First-principles data

crystal & symmetry & case & theory & remark & result & experiment \\
\hline
angelellite (Fe4As2O11) & P-1 & neutral oxygen vacancy (site 2 of 6), 34-atom host supercell & HISS & not the ground state & calculated largest gap near EF 3.189 eV; calculated energy gap between occupied and unoccupied states 3.189 eV; net μ_spin per cell 40 Bohr magnetons; largest local magnetic moment (spin contribution) 4.212 Bohr magnetons & - \\
trigonal YScAlN3 & P3m1 & - & HSE06 hybrid DFT & - & calculated largest gap near EF 1.035 eV; calculated energy gap between occupied and unoccupied states 1.035 eV & - \\
cubic AgBC4N4 & P-43m & molybdenum substitutional on silver, 1/4 substitution & M06-2X & - & calculated largest gap near EF 2.864 eV; net μ_spin per cell 1 Bohr magnetons; largest local magnetic moment (spin contribution) 0.256 Bohr magnetons & - \\
tetragonal Ga2Se2Te & I4_1md & - & PBEsol0 & - & calculated largest gap near EF 3.240 eV; calculated energy gap between occupied and unoccupied states 3.240 eV & - \\
orthorhombic Cu2O3 & Fdd2 & - & rMS-RPBEl & - & calculated largest gap near EF 0.418 eV; calculated energy gap between occupied and unoccupied states 0.418 eV & - \\
wolframite-type ScTaO4 & - & - & DFT (PBEsol) & - & calculated largest gap near EF 4.137 eV; calculated energy gap between occupied and unoccupied states 4.137 eV & - \\
cubic RuSi15Ge16 & I-43m & - & B1WC & - & calculated largest gap near EF 1.259 eV; calculated energy gap between occupied and unoccupied states 1.259 eV & - \\
rhombohedral GaS & R-3m & tantalum substitutional on gallium, 1/14 substitution & HSE06+D3(BJ) & - & calculated largest gap near EF 1.320 eV; calculated energy gap between occupied and unoccupied states 1.320 eV; net μ_spin per cell 2 Bohr magnetons; largest local magnetic moment (spin contribution) 1.005 Bohr magnetons & GaS (3-layer polytype, R-3m): band gap = 2.55 eV (film, room-temperature photoluminescence) \\
cubic Rb2LiAlH6 & Fm-3m & cesium substitutional on rubidium, 1/8 substitution & HSE06 hybrid DFT & - & calculated largest gap near EF 3.279 eV; calculated energy gap between occupied and unoccupied states 3.279 eV & - \\
monoclinic Sr2TiPbO6 & P2_1/c & neutral oxygen vacancy (site 1 of 3), 40-atom host supercell & HSE06 hybrid DFT & - & calculated largest gap near EF 2.448 eV; calculated energy gap between occupied and unoccupied states 2.448 eV & - \\
cubic Cs2RbFeF6 & Fm-3m & manganese substitutional on iron, 1/4 substitution & HISS & doubtful & calculated largest gap near EF 4.692 eV; calculated energy gap between occupied and unoccupied states 4.692 eV & - \\
monoclinic In2Ga5P7 & Cm & - & HSE06 hybrid DFT & - & calculated largest gap near EF 2.173 eV; calculated energy gap between occupied and unoccupied states 2.173 eV & - \\
orthorhombic B2NP & Pmc2_1 & - & HSE06 hybrid DFT & - & calculated largest gap near EF 1.834 eV; calculated energy gap between occupied and unoccupied states 1.834 eV & - \\
orthorhombic CsYZnSe3 & Cmcm & bismuth substitutional on selenium (4-fold site), 1/18 substitution & HSE06 hybrid DFT & - & calculated largest gap near EF 2.290 eV; calculated energy gap between occupied and unoccupied states 0.000 eV & undoped CsYZnSe3 (orthorhombic, Cmcm): band gap = 2.41 eV (single crystal, (010) face) \\
monoclinic Mn2Cl2BrI & Cm & - & optB88-vdW & - & calculated largest gap near EF 1.012 eV; calculated energy gap between occupied and unoccupied states 1.012 eV & - \\
tetragonal BeSiSb2 & I-42d & gallium substitutional on silicon, 1/8 substitution & rSCAN & - & calculated largest gap near EF 0.526 eV; calculated energy gap between occupied and unoccupied states 0.000 eV & - \\